{"compound": "KAlSeTe", "space_group": "Fmmm", "system": "Pb substituting for Al, 1 in 8", "method": "r2SCAN", "net magnetic moment of the simulation cell (spin only) [μ_B]": 1, "largest on-site spin moment [μ_B]": 0.139}
{"compound": "bcc indium metal(111) slab", "system": "8.8 Å film", "method": "LDA", "vacuum work function [eV]": 4.1, "experiment": "In (I4/mmm): work function 4.09 eV (polycrystal, photoelectric effect)"}
{"compound": "HfTiMo2Si4", "space_group": "Pm", "system": "neutral Hf-on-Ti antisite, 32-atom cell", "method": "r2SCAN", "remark": "doubtful: the cells may differ in a second way, such as a distortion that only some of them made, so their differences needn't come from the stated change", "near-Fermi-level density of states (DOS, window half-width ≈ 0.4 eV) [states/eV per atom]": 0.521}
{"compound": "strontium hafnium zirconium oxide Sr2HfZrO6", "space_group": "C2/m", "method": "HSE06", "remark": "doubtful: it includes the strain energy of another functional's geometry", "mixing enthalpy with respect to Imma SrHfO3 and Imma SrZrO3 [meV atom⁻¹]": 0.154}
{"compound": "tetragonal copper tetraiodomercurate(101) slab", "system": "5.6 Å film", "method": "PBE", "mean nearest-neighbour (NN) spacing [angstrom]": 2.586, "extent of the slab's atomic coordinates along the surface normal [angstrom]": 4.465, "closest atom–atom distance [angstrom]": 2.540}
{"compound": "LaLuO3 (lanthanum lutetium oxide)", "space_group": "P2_1/m", "system": "(100) face, 11.9 Å film", "method": "PBE0@PBE", "calculated Eg [eV]": 5.6, "experiment": "LaLuO3 (Pnma): optical gap 5.6 eV (at an unstated temperature, on a single crystal)"}
{"compound": "AlIn2N6Sc2Y", "space_group": "C2", "method": "PBEsol", "calculated Eg [eV]": 1.5}
{"compound": "Al4PAs2Sb", "space_group": "R3m", "system": "(11-20) surface, 6.1 Å film", "method": "AM05", "remark": "doubtful: it includes the strain energy of another functional's geometry", "specific surface energy [J/m²]": 0.7}
{"compound": "SiC (carborundum)", "space_group": "Cm", "system": "(010) face, 7.2 Å film", "method": "LDA", "remark": "doubtful: it includes the strain energy of another functional's geometry", "specific surface energy [J/m²]": 1.2, "experiment": "SiC (phase not stated): mean surface energy 2.8 J/m² (ceramic)"}
{"compound": "magnesium zinc oxide MgZnO2", "system": "(010) surface slab, about 11 Å thick ({10-10} on the underlying hexagonal axes)", "method": "MS2", "E_vac − E_CBM [eV]": 3.4}
{"compound": "WMo3S6Se2", "space_group": "P3m1", "method": "PBE0@PBE", "calculated largest gap near EF [eV]": 1.471, "calculated highest occupied to lowest unoccupied eigenvalue gap [eV]": 1.471}
{"compound": "L12 PdPt3", "method": "PBEsol", "remark": "doubtful", "near-Fermi-level density of states (DOS, window half-width ≈ 0.4 eV) [states/eV per atom]": 1.494, "mixing energy relative to Pd and Pt in the Fm-3m structure [meV atom⁻¹]": -21.45}
{"compound": "Zn2GeSiN4", "space_group": "Pc", "method": "PBE", "reciprocal of the direction-averaged inverse hole effective mass [m_0]": 1.116}
{"compound": "niobium tungsten sulfide NbWS4", "system": "free-standing 2D crystal", "method": "revPBE", "near-Fermi-level density of states (DOS, window half-width ≈ 0.4 eV) [states/eV per atom]": 0.434}
{"compound": "MgSiN2 (magnesium silicon nitride)", "space_group": "R-3m", "system": "point defect Au_Mg, 1 in 7", "method": "PET-OMat-S (machine-learned potential)", "substitution energy E_sub [eV]": 6.5}
{"compound": "zirconium ruthenium carbide Zr2RuC", "space_group": "P6_3/mmc", "system": "neutral point defect Ru_i, 32-atom cell", "method": "r2SCAN", "remark": "doubtful: the cell's symmetry or starting geometry may have kept it from a lower structure", "maximum host-atom displacement [angstrom]": 0.432}
{"compound": "cerium hafnium oxide Ce3HfO8", "space_group": "Pm-3m", "method": "PBEsol", "theoretical density [g/cm3]": 8.082, "mean nearest-neighbour (NN) spacing [angstrom]": 2.248, "lattice parameter a [angstrom]": 5.305, "average distance d_avg from Ce to the 8 nearest atoms [angstrom]": 2.323, "average distance d_avg from Hf to the 8 nearest atoms [angstrom]": 2.224}
{"compound": "iron nickel boride FeNiB2", "space_group": "Pmn2_1", "system": "(010) face, 5.2 Å film", "method": "PBE", "remark": "doubtful", "near-Fermi-level density of states (DOS, window half-width ≈ 0.2 eV) [states/eV per atom]": 0.947}
{"compound": "BeCdSn2P4", "space_group": "I-4", "method": "PBE", "reciprocal of the direction-averaged inverse hole effective mass [m_0]": 0.169, "modulus of rigidity (Hill average) [GPa]": 37.67, "Young's modulus E in the Hill approximation [GPa]": 94.69, "frequency of the highest optical mode at Γ in the computed cell [cm-1]": 512.9, "mixing enthalpy with respect to I-42d CdSnP2 and I-42d BeSnP2 [meV atom⁻¹]": 25.75, "Voigt-Reuss-Hill Poisson ratio ν_VRH": 0.257}
{"compound": "CuSe", "space_group": "P4/nmm", "system": "sheet, 3 layers", "method": "LDA", "vacuum work function [eV]": 5.8}
{"compound": "iron tantalum nitride FeTaN2", "space_group": "P-6m2", "method": "PBE", "magnetic moment [μB/atom]": 0.8}
{"compound": "hexagonal gallium monophosphide", "method": "PBE", "lattice parameter a [angstrom]": 3.880, "cell parameter along the c axis [angstrom]": 6.393, "theoretical density [g/cm3]": 4.012, "mean nearest-neighbour (NN) spacing [angstrom]": 2.381, "closest atom–atom distance [angstrom]": 2.381, "experiment": "GaP (F-43m): density 4.13 g/cm³ (theoretical density); GaP (P63mc): a = 3.842, c = 6.335 Å (nanostructure, synchrotron X-ray diffraction)"}
{"compound": "HfAl3 (hafnium trialuminide)", "space_group": "C2/m", "system": "neutral point defect V_Al (site 2 of 3), 32-atom cell, Al-rich", "method": "PBEsol", "formation energy E_f [eV]": 1.9}
{"compound": "AlBaNbO6Sr", "space_group": "I4/mmm", "method": "PBE", "remark": "doubtful: it includes the strain energy of another functional's geometry", "formation enthalpy [eV/atom]": -2.9}